Calculations on arsenic at the sulfur position in WSTe (space group P$\bar{6}$m2, #187) (1 in 8) with LDA yield a calculated largest energy gap near the Fermi level of 0.418 eV and a calculated occupied-unoccupied gap of 0.000 eV.

With PBEsol, we obtain for Li$_2$AuCd (space group Fm$\bar{3}$m, #225) a DOS near E$_F$ (about ±0.4 eV) of 0.289 states/eV per atom.

With LDA, we obtain for a (11$\bar{2}$0)-oriented surface of ZrMoCN (space group P3m1, #156) (6.0 Å film) a DOS near E$_F$ (about ±0.2 eV) of 0.689 states/eV per atom.

With r²SCAN, we obtain for In$_5$AlAs$_6$ (space group Pmm2, #25) an E$_f$ of -0.42 eV/atom.

Calculations on a neutral lattice vacancy in body-centered cubic barium metal (32-atom cell) with PBEsol yield a mean outward NN displacement Δr around the defect of -0.162 Å and a maximum atomic displacement in the host lattice of 0.168 Å.

Calculations on Mn substituting for Mo in MoB (space group C2/c) (1 in 14) with r²SCAN yield a DOS near E$_F$ (about ±0.4 eV) of 0.405 states/eV per atom, a spin polarization near the Fermi level of -0.52 %, a cell spin magnetic moment of 2.939 Bohr magnetons and a largest atomic spin magnetic moment of 3.076 Bohr magnetons.

Calculations on Sb substituting for Sn in MoSnS4 (space group P-6m2) (1 in 4) with PBE (remark: doubtful: it includes the strain energy of another functional's geometry) yield a substitution energy E$_{sub}$ of 0.80 eV.

Experimentally, LaTaO4 (Cmc21) has a = 3.935, b = 14.757, c = 5.633 Å (diffraction, on the paper's own axes). With PBEsol, we obtain for LaTaO4 (space group Cmc21) an a of 3.941 Å, a unit-cell edge length b of 14.66 Å, a unit-cell parameter c of 5.602 Å, a D$_{calc}$ of 7.875 g/cc, a mean nearest-neighbour distance of 2.018 Å and an average distance between Ta and its 6 nearest neighbours of 1.984 Å.